Within DFT-PBE, a 2D form of Sb2SeTe2 (+2% uniaxial strain along the shortest lattice vector) is found to have a mean distance to the nearest neighbour of 3.007 Å, a height between the outermost atoms of 7.042 Å, a shortest distance from Te to its first shell of neighbours of 2.999 Å, a longest distance from Te to its first shell of neighbours of 3.014 Å and a transverse strain in the plane of -0.451 %. Cd3HgZn2Te6 (No. 8) was studied in LAK, where its theoretical band gap equals 0.95 eV. A 2D form of ZrSn3S8 was studied in WC, where its theoretical band gap equals 0.58 eV. Sc2YN3 (No. 164) was studied in DFT (r2SCAN), where its volume equals 12.5 Å³ per atom. Within DFT-PBE, Y3SiN4Br (No. 215) (shear strain of +3% between the [110] and [001] directions) is found to have an energy relative to the unstrained cell of 2.317 meV/atom and a shear stress of 1.533 GPa. ordered Cd0.5Zn0.5Te0.875Se0.125 (No. 156) was studied in Stillinger-Weber (force field), where its shear modulus (Hill average) equals 22.11 GPa, its Young's modulus (Hill average) equals 57.91 GPa, its elastic constant C11 equals 83.93 GPa, its elastic constant C12 equals 36.97 GPa, its elastic constant C13 equals 32.94 GPa and its elastic constant C33 equals 83.17 GPa. As measured, RuB2 (Pmmn) has a volume of 8.97 Å³/atom (diffraction). Within MACE-MPA-0 (machine-learned potential), RuB2 (Pmmn) is found to have a volume of 8.9 Å³ per atom. Within GFN1-xTB (tight binding), GeSi7 (Amm2) is found to have a volume of 22.3 Å³ per atom. Within CHGNet 0.3.0 (machine-learned potential), LaFeNi4 (P-6m2) (-1.2% biaxial strain in the (11-20) plane) is found to have an energy relative to the unstrained cell of 2.202 meV/atom and a mean in-plane stress, positive in tension of -1.984 GPa. Within DFT-PBE, ordered Mg0.5Zn0.5O (No. 123) ((001) plane strained biaxially by +3%, remaining dimensions unchanged) is found to have a static dielectric constant of 29.3. W2AlNi (No. 25) (under 8 GPa pressure) was studied in SevenNet-l3i5 (machine-learned potential), where its volume equals 14.2 Å³ per atom. Sr3HfTiO7 (No. 107) was studied in DFT-PBEsol, where its theoretical band gap equals 1.84 eV. As measured, C (Fd-3m) has a bulk modulus of 442 GPa (diamond, isothermal). Within rev-vdW-DF2, C (Fd-3m) is found to have a bulk modulus of 434 GPa. InAl5As6 (No. 25) was studied in DFT-PBEsol (remark: doubtful), where its mean electronic relative permittivity equals 10.18 and its long-wavelength refractive index (mean over directions) equals 3.190. Within DFT-PBEsol, ordered Mg0.25Cd0.75Te (No. 9) is found to have an energy relative to the Pm order of -0.094 meV/atom. Na2FeO4 (No. 63) (non-spin-polarized) was studied in DFT (r2SCAN), where its theoretical band gap equals 0.00 eV. Sr2PbTiO6 (No. 99) (shear strain of +3% between the [110] and [001] directions) was studied in PET-OMat-S (machine-learned potential), where its energy relative to the unstrained cell equals 1.077 meV/atom and its shear stress equals 0.832 GPa. CoNi7Si4 (No. 164) (under 5 GPa pressure) was studied in DFT-PBE, where its volume equals 10.7 Å³ per atom. NbMo (No. 35) (ε_biax = -1.5% in the (001) plane) was studied in DFT (r2SCAN), where its volume equals 16.5 Å³ per atom. PtLiSi (F-43m) was studied in DFT (LDA), where its density of states within about 0.2 eV of the Fermi level equals 0.430 states/eV per atom and its mean Fermi velocity equals 8.499 10⁵ m/s. Within r2SCANh, ordered PbHf0.5Ti0.5O3 (No. 25) (+1.5% [010] uniaxial strain) is found to have a theoretical band gap of 3.49 eV. BaGe2O5 (No. 2) was studied in DFT (r2SCAN), where its volume equals 12.4 Å³ per atom. Within MACE-MPA-0 (machine-learned potential), CuGaO2 (No. 187) is found to have a shear modulus (Hill average) of 13.77 GPa, a Young's modulus (Hill average) of 40.03 GPa, an elastic constant C11 of 148.9 GPa, an elastic constant C12 of 144.8 GPa, an elastic constant C13 of 129.0 GPa and an elastic constant C33 of 201.2 GPa. Within DFT (r2SCAN), TiWAl2 (No. 139) is found to have a volume of 15.4 Å³ per atom. A 2D form of ordered W0.5Mo0.5Te2 was studied in MACE-MPA-0+D3(BJ) (machine-learned potential), where its mean in-plane Young's modulus of the sheet equals 71.01 N/m. MgZnSiGeO6 (R3) (-3% biaxial strain in the (0001) plane) was studied in DFT-PBE, where its volume equals 9.3 Å³ per atom. Within DFT-PBEsol, stannite Cu2ZnGeTe4 is found to have a volume of 26.6 Å³ per atom. In the lab, unstrained DyTaO4 (P2/c) shows a volume of 12.36 Å³/atom (diffraction). M'-type DyTaO4 (-1% [010] uniaxial strain) was studied in DFT-PBEsol (remark: not the ground state), where its volume equals 12.1 Å³ per atom. When RuS2 (Pa-3) is measured, the volume is 14.72 Å³/atom (diffraction). Within AM05, pyrite-type RuS2 (Pa-3) is found to have a volume of 14.6 Å³ per atom. A 2D form of ordered Zr0.5Ti0.5SnS4 (+0.75% in-plane biaxial strain) was studied in DFT (r2SCAN), where its ionization energy equals 6.94 eV. Within DFT-PBEsol, SnHfO4 (No. 65) (remark: doubtful: two programs disagree under PBEsol; without LO-TO splitting) is found to have a highest zone-center phonon of 761 cm⁻¹. Within PBE+D3(BJ), BiNbC2 (R3m) (on the lattice of BiVC2) is found to have a mean distance to the nearest neighbour of 2.084 Å and a mean distance from the Nb site to its 4 nearest neighbours of 2.023 Å.